First-principles data

Q: What does r²SCAN+rVV10 give for Cs5Au2Cl3 in P2/m?
A: The calculated band-gap energy is 2.5 eV.

Task: estimate the r²SCAN+rVV10 result for CsCrSnSe4 in Pm, #6.
Answer: me* 0.59 m₀

Q: What does vdW-DF3-opt2 give for Ti2O3F2 in Cmmm, #65?
A: The ΔHf is -3.3 eV atom⁻¹.

Task: estimate the r²SCAN+rVV10 result for Ga2TeSe4 in I4/m, #87.
Answer: cell volume per atom 26 Å³/atom

Task: estimate the r²SCAN+rVV10, averaged at 300 K result for rock-salt ScN in Fm-3m.
Answer: average hole effective mass 0.42 m₀

Q: What does r²SCAN give for Ba2SnSi2O8 in P4bm, #100?
A: The ΔHf is -2.9 eV atom⁻¹.

Task: estimate the isotropic Eliashberg theory in PBEsol result for LiGa2Al in P4/mmm, #123.
Answer: isotropic Migdal–Eliashberg critical temperature 1.7 K

Q: What does r²SCAN+rVV10 give for Rb2B4O7 in Fdd2, #43?
A: The calculated band-gap energy is 4.7 eV.

Q: What does r²SCAN+rVV10 give for RbIBrCl in P21/m?
A: The cell volume per atom is 36 Å³/atom.

Task: estimate the HSE06 result for K3Na3(NO2)Br5 in P-1, #2.
Answer: calculated smallest direct gap 4.62 eV

Task: estimate the HSE06 result for Ba2CdWO6 in R-3, #148.
Answer: calculated band-gap energy 4.7 eV

Task: estimate the r²SCAN+rVV10 result for ScGe2As3S in P3m1, #156.
Answer: theoretical density 4.57 g/cm^3, cohesive energy Ec 4.07 eV atom⁻¹ and density of states at the Fermi level 0.13 per eV per atom

Q: What does r²SCAN give for LiICl6 in R-3, #148?
A: The magnetization M is 0.0 μB per atom.

Task: estimate the PBEsol result for KYbIn5 in P4/mmm.
Answer: ρel-ph (T = 300 K, lowest-resistivity direction) 17.71 uOhm cm, resistivity anisotropy ρ_max/ρ_min 14.25, phonon-limited electrical resistivity at 77 K from the Ziman formula 5.85 uOhm cm, relative temperature coefficient of the electron-phonon resistivity, d(ln ρ)/dT, at 300 K 0.34 % per K, Drude relaxation time at 300 K 8.1 fs and ħω_p (PBEsol) 4.84 eV

Q: What does HSE06 give for TlAlSe2 in I4/mcm, #140?
A: The calculated smallest direct gap is 1.13 eV, the theoretical density is 6.03 g/cm^3 and the decomposition energy ΔEd (compound minus competing phases) is 17 meV/atom.

Task: estimate the PBEsol result for MgPtGa in F-43m, #216.
Answer: magnetization M 0.0 μB per atom

Task: estimate the PBEsol result for Co2NiSi6 in P-3m1, #164.
Answer: ρel-ph (T = 300 K, lowest-resistivity direction) 7.76 uOhm cm, resistivity anisotropy ρ_max/ρ_min 1.25, phonon-limited electrical resistivity at 77 K from the Ziman formula 0.70 uOhm cm, relative temperature coefficient of the electron-phonon resistivity, d(ln ρ)/dT, at 300 K 0.421 % per K, Drude relaxation time at 300 K 18.0 fs and ħω_p (PBEsol) 5.73 eV

Task: estimate the r²SCAN result for YOs2 in Fd-3m, #227.
Answer: cell volume per atom 18 Å³/atom

Q: What does r²SCAN give for Th2Be2AlSi in Imm2, #44?
A: The ΔHf is -0.5 eV atom⁻¹.

Q: What does DD-r²SCANH with spin-orbit coupling give for Ag2GeS3 in Cmc21?
A: The calculated band-gap energy is 1.8 eV.
In the lab, it shows a band gap of 1.98 eV (optical absorption edge).

Q: What does the Bethe-Salpeter equation (on r²SCAN's bands) give for BiGeNbO6 in P312, #149?
A: The BSE-calculated electron–hole binding energy of the lowest-lying spin-singlet exciton is 0.218 eV.

Q: What does r²SCAN give for tetragonal SmVO4 in I41/amd, #141?
A: The electronic contribution to the dielectric constant is 3.95, the frequency of the lowest-lying optical mode is 87 1/cm, the ω_max(Γ) with LO–TO splitting is 960 1/cm and the spectral width with ε′ < 0 between 770 and 1250 cm⁻¹ is 113 1/cm.

Q: What does the Wannier-Mott model (on r²SCAN's masses and permittivity) give for pyrargyrite (Ag3SbS3)?
A: The Eb (Wannier-Mott) is 0.108 eV and the effective Bohr radius of the Mott-Wannier exciton is 7.8 Å.

Task: estimate the r²SCAN result for TaMoB4 in P6/mmm, #191.
Answer: magnetization M 0.0 μB per atom